Simulation summary

Calculations on V5SiB2 T2 phase with r2SCAN yield an E_f of -0.76 eV/atom.

With r2SCAN+rVV10, we obtain for Pt3PbSnSe2 (R-3m, No. 166) (non-spin-polarized) an E_f of -0.31 eV/atom.

With r2SCAN, we obtain for LaNi (Cmcm, No. 63) an E_f of -0.27 eV/atom. Experiment gives it a formation enthalpy of -49.6 kJ/mol, or -0.257 eV/atom (298 K, high temperature calorimetry).

With r2SCAN, we obtain for ScTi2Ga4 (I4/mmm) (no spin) an E_f of -0.57 eV/atom.

With r2SCAN+U, we obtain for TiV3O9 (P21, No. 4) an E_f of -2.54 eV/atom.

Calculations on ordered AlSb0.5As0.5 (I-42d, No. 122) with vdW-DF-cx yield an E_f of -0.29 eV/atom.

Calculations on Ni7GaAs2 (I4/mmm, No. 139) with r2SCAN yield an E_f of -0.25 eV/atom.

With r2SCAN, we obtain for FeBi2 (I4/mcm) an E_f of 0.36 eV/atom.

Calculations on Ca2RhO4 (Cmce, No. 64) with r2SCAN yield an E_f of -2.25 eV/atom.

With r2SCAN+rVV10, we obtain for NaCl an E_f of -2.15 eV/atom. Measurements on it find a formation enthalpy of -411 kJ/mol (298 K, bomb calorimetry).

With r2SCAN, we obtain for CaNi3Zn2 (P6/mmm, No. 191) an E_f of -0.25 eV/atom.

Calculations on quadruple perovskite NaMn7O12 (Im-3, No. 204) with r2SCAN yield an E_f of -2.07 eV/atom.

With r2SCAN, we obtain for TiV7 (R-3m, No. 166) an E_f of 0.02 eV/atom.

Calculations on Sc3P2 (Pnma, No. 62) with r2SCAN yield an E_f of -1.41 eV/atom.

Calculations on V2C (P-3m1, No. 164) with r2SCAN yield an E_f of -0.56 eV/atom. In the lab, V2C (phase not stated) shows a formation enthalpy of -147.5 kJ/mol (298 K).

With r2SCAN+D4, we obtain for Ge3SbTe6 (P21/m, No. 11) an E_f of 0.02 eV/atom.

Calculations on CoMnV4O12 (C2/m, No. 12) with r2SCAN+U yield an E_f of -2.23 eV/atom.

With r2SCAN+U, we obtain for Li9Mn10O20 (P1, No. 1) an E_f of -2.11 eV/atom.

Calculations on γ-TiH (P42/mmc) with r2SCAN yield an E_f of -0.42 eV/atom.

With r2SCAN, we obtain for C15 ScCo2 (non-spin-polarized) an E_f of -0.13 eV/atom. As measured, ScCo2 (Fd-3m) has a formation enthalpy of -0.3368 eV/atom (powder, direct synthesis calorimetry).

With r2SCAN+rVV10, we obtain for CaCuSb (P63/mmc) an E_f of -0.79 eV/atom.

Calculations on Lu2Co2I (P63/mmc, No. 194) with r2SCAN yield an E_f of -0.55 eV/atom.

With r2SCAN, we obtain for HfZr4C4 (I4/m, No. 87) an E_f of -0.94 eV/atom.

Calculations on ScNbFe4 (F-43m, No. 216) with r2SCAN yield an E_f of -0.10 eV/atom.